orthorhombic Sn2ZnO5 (Cmcm, #63) was studied in HSE06@PBE, where its theoretical band gap equals 2.49 eV.

Within PBEsol, the (10-10) surface of CrF3 (R-3c) (5.7 Å film) is found to have a theoretical band gap of 0.51 eV.

Within HSE06, rhombohedral bismuth phosphide(11-20) (R3m, #160) (12.2 Å thick film) is found to have a theoretical band gap of 0.48 eV.

An atomically thin sheet of monoclinic HfSSe (C2/m, #12) (2L) was studied in HSE06@PBE, where its theoretical band gap equals 1.31 eV.

The (001) surface of Ni2Si (Pnma) (3.5 Å film) was studied in PBEsol, where its theoretical band gap equals 0.00 eV. In experiments on bulk Ni2Si (Pnma), the band gap is 0 eV (metallic, no gap).

Within PBE, monoclinic MoW2Si4Ge2(0 0 1) (C2, #5) (20.1 Å thick film) is found to have a theoretical band gap of 0.00 eV.

Within PBEsol, orthorhombic AlIn2N3(0 1 0) (Imm2, #44) (15.2 Å thick film) is found to have a theoretical band gap of 0.59 eV.

A (100) film of HgZnF4 (about 10 Å thick ({110} on the underlying tetragonal axes), with Cl for the outermost F) was studied in WC, where its theoretical band gap equals 0.62 eV.

Within PBE+D3(BJ), a sheet of InGaS2 (R3m) (2 layers) is found to have a theoretical band gap of 1.47 eV.

Within HSE06@PBE, rhombohedral gallium(III) sulfide (R-3c, #167) is found to have a theoretical band gap of 1.14 eV. Experiment gives Ga2S3 (monoclinic, Cc) a band gap of 3.05 eV (single crystal, 300 K, thermoreflectance).

Within WC, trigonal cadmium germanium nitride(11-20) (P3m1, #156) (8.2 Å thick film) (remark: doubtful: the gap is so narrow that the bands may be crossed or inverted) is found to have a theoretical band gap of 0.11 eV.

Within LDA, the (0001) surface of hcp Mn (P63/mmc) (16.1 Å film) (remark: doubtful) is found to have a theoretical band gap of 0.00 eV. As measured, bulk Mn (P4132) has a band gap of 0 eV (a metal, no gap).

A (111) slab of Ir3Zr (roughly 9 Å in thickness, outermost Ir sites occupied by Cd) was studied in PBEsol, where its theoretical band gap equals 0.00 eV.

An atomically thin sheet of rhombohedral bismuth sulfide (R-3m, #166) (1 layer thick) was studied in HSE06@PBE, where its theoretical band gap equals 1.72 eV. As measured, bulk Bi2S3 (orthorhombic, Pnma) has a band gap of 1.3 eV.

Within HSE06@PBE, β-sodium aluminate(0 1 0) (3.5 Å thick film) is found to have a theoretical band gap of 4.19 eV.

Within r2SCAN+D3(BJ), trigonal Sr2PH (P3m1, #156) is found to have a theoretical band gap of 1.79 eV.

Within PW91, trigonal HgCdSTe(11-20) (P3m1, #156) (6.5 Å thick film) is found to have a theoretical band gap of 1.50 eV.

rhombohedral ordered Cd0.5Zn0.5Se (R3m, #160) was studied in PBE, where its theoretical band gap equals 0.61 eV. As measured, Cd0.5Zn0.5Se (alloy, F-43m) has a band gap of 2.1 eV (experimental value quoted from Adachi's 2009 compilation).

tetragonal Al3Au3Ni2 (P4mm, #99) was studied in PBE, where its theoretical band gap equals 0.00 eV.

Within PBE, ZrWN2O2 (Pc) is found to have a theoretical band gap of 1.07 eV.

Within LDA, BiTaSe4 (Cm) is found to have a theoretical band gap of 0.00 eV.

Within HSE06@PBE, trigonal lithium hexafluorohafnate(10-10) (P-31m, #162) (8.6 Å thick film) is found to have a theoretical band gap of 9.69 eV.

orthorhombic Al2GaP3 (Imm2, #44) was studied in HSE06@PBE, where its theoretical band gap equals 2.28 eV.

Within LDA, an atomically thin sheet of Pt2SnS2Te2Se2 is found to have a theoretical band gap of 1.28 eV.

Within PBE, orthorhombic GeScBiSe2Te2 (Pmm2, #25) is found to have a theoretical band gap of 0.00 eV.

monoclinic ordered Ge0.5Sn2.5N4 (Pm, #6) was studied in GLLB-SC, where its theoretical band gap equals 1.41 eV.

Within PBE0@PBE, an atomically thin sheet of orthorhombic lead selenide (Cmcm, #63) (3L) is found to have a theoretical band gap of 2.06 eV. In the lab, bulk PbSe (phase not stated) shows a band gap of 0.26 eV (300 K, thermal band gap).

Within rev-vdW-DF2, orthorhombic MoZr2WSe8 (Pmm2, #25) is found to have a theoretical band gap of 0.00 eV.

rock salt indium arsenide(0 0 1) (Fm-3m, #225) (8.5 Å thick film) was studied in PBEsol+SOC, where its theoretical band gap equals 0.00 eV. In experiments on bulk InAs (F-43m), the band gap is 0.35 eV (298 K).

Within HSE06@PBE, a (110) film of Si2N2O (about 9 Å thick, with Sb for the outermost N) is found to have a theoretical band gap of 1.20 eV.

Within PBE, trigonal C2Si (P3m1, #156) is found to have a theoretical band gap of 1.29 eV.

Within r²SCAN, Nb6AsP5 (Imm2) is found to have a theoretical band gap of 0.00 eV.